| Compound | Space group | Case | Method | Remark | Result | lab value |
|---|---|---|---|---|---|---|
| orthorhombic Ta$_2$BaO$_6$ | No. 55 | - | DFT (PBEsol) | doubtful | hole conductivity effective mass (directional harmonic mean) 1.795 m₀ | - |
| YFI2 | P63/mmc | -1.5% biaxial strain in the (11-20) plane | r2SCAN+D3(BJ)-ATM | - | strain-induced change in total energy 2.187 meV atom⁻¹; direction-averaged in-plane stress σ$_{ip}$ (positive for tension) -0.858 GPa | - |
| HfPt4S10 | C2/m | on the lattice of HfSn4S10 | evGW0@PBEsol | - | calculated E$_g$ (direct) 2.047 eV | - |
| tetragonal AgZr$_2$As$_4$ | No. 115 | - | OFR2 | - | E$_{form}$ -0.7 eV per atom | - |
| orthorhombic Cu$_3$PtLa$_2$ | No. 25 | - | r2SCAN meta-GGA | - | average DOS within approximately ±0.4 eV of the Fermi level 0.610 states/eV per atom | - |
| TiNiSi2 | P4/nmm | - | PET-OMat-S (machine-learned potential) | - | compression modulus 136 GPa | - |
| Pt2NiCuAl2 | R3m | +6.75% shear strain between [1-100] and [11-20] | r2SCAN meta-GGA | - | average nearest-neighbor distance 2.468 Å; shortest Al–X distance (X in the first shell) 2.451 Å; largest Al–ligand distance in the first coordination shell 2.545 Å | - |
| Ti4NbCo3 | P4/mmm | - | DFT (PBEsol) | without LO-TO splitting | highest Γ-point phonon frequency 288 cm⁻¹ | - |
| SnTiSSe3 | P3m1 | - | r2SCAN+D3(BJ) | - | E$_{form}$ -0.9 eV per atom | - |
| RbAcS2 | P63/mmc | - | DFT (PBEsol) | - | second-order elastic constant C$_{13}$ 20.34 GPa; second-order elastic constant C$_{33}$ 54.09 GPa; second-order elastic constant C$_{44}$ 16.78 GPa; Poisson's ratio (Voigt–Reuss–Hill average) 0.270; aggregate compressional wave velocity V$_P$ 3.579 km/s; transverse wave speed c$_T$ in a polycrystalline solid 2.009 km/s | - |
| Ca3Sr3As4P2 | P-62m | - | DFT (PBEsol) | - | second-order elastic constant C$_{33}$ 76.28 GPa; second-order elastic constant C$_{44}$ 31.34 GPa; Poisson's ratio (Voigt–Reuss–Hill average) 0.252; aggregate compressional wave velocity V$_P$ 4.733 km/s; transverse wave speed c$_T$ in a polycrystalline solid 2.724 km/s; θ$_D$ from elastic constants 300.7 K | - |
| trigonal ZnCd$_5$Se$_4$Te$_2$ | No. 156 | - | r2SCAN meta-GGA | - | E$_{form}$ -0.7 eV per atom | - |
| tetragonal AuPd$_3$ | No. 139 | at 8 GPa | EAM (force field) | - | softest optical mode frequency at q = 0 (negative if unstable) 124.3 cm⁻¹ | - |
| hexagonal CuAuBa$_2$P$_2$ | No. 187 | - | DFT (PBEsol) | - | E$_{form}$ -0.8 eV per atom | - |
| orthorhombic LiScBaSSe$_2$ | No. 63 | biaxially strained by -1% in the (100) plane | r2SCAN+D3(BJ)-ATM | - | strain-induced change in total energy 1.655 meV atom⁻¹; direction-averaged in-plane stress σ$_{ip}$ (positive for tension) -1.160 GPa | - |
| monoclinic ordered InSn$_{0.5}$Ge$_{0.5}$Te$_2$ | No. 10 | - | r2SCAN meta-GGA | - | softest optical mode frequency at q = 0 (negative if unstable) 22.33 cm⁻¹ | - |
| stannite SnCdCu$_2$Te$_4$ | - | -1.6% strain applied along the [001] axis | DFT (PBEsol) | - | strain-induced change in total energy 0.814 meV atom⁻¹; uniaxial stress (+ tensile, − compressive) -0.538 GPa | - |
| CrB-type VB | Cmcm | - | r2SCAN meta-GGA | - | average volume per atom 9 Å^3/atom | volume 9.43 Å³/atom (diffraction) |
| hexagonal Zr$_5$HfN$_6$ | No. 187 | - | r2SCAN-L | - | average DOS within approximately ±0.4 eV of the Fermi level 0.278 states/eV per atom | - |
| monoclinic Sn$_2$HfS$_5$Se | No. 8 | - | PET-MAD-S 1.6+D3(BJ) (machine-learned potential) | - | softest optical mode frequency at q = 0 (negative if unstable) 48.40 cm⁻¹ | - |
| half-Heusler NiLuSb | - | at 12 GPa | PET-OMAD-S (machine-learned potential) | - | mean phonon thermal conductivity κ$_{ph}$ at a temperature of 300 K 14.66 W/m-K; isotopically pure lattice thermal conductivity κ$_{pure}$ at 300 K, averaged over x, y and z 14.77 W/m-K | NiLuSb (F-43m) at ambient pressure: thermal conductivity 5.9 W/(m K) (polycrystal, 300 K, less the electrons' part, laser flash) |
| MgCoO2 | P4/mmm | - | r2SCAN+rVV10 | not the ground state; doubtful: the run may have ended in a false, metastable or unconverged electronic or spin state | magnetic moment per atom 0.7 μB per atom | - |
| orthorhombic AgPdSrLa | No. 38 | - | DFT (PBEsol) | - | softest optical mode frequency at q = 0 (negative if unstable) 75.11 cm⁻¹; EPC constant λ 0.387; electronic mean free path ℓ at 300 K 5.188 nm | - |
| ScTiPt2 | P4/mmm | - | r2SCAN meta-GGA | - | average volume per atom 17 Å^3/atom | - |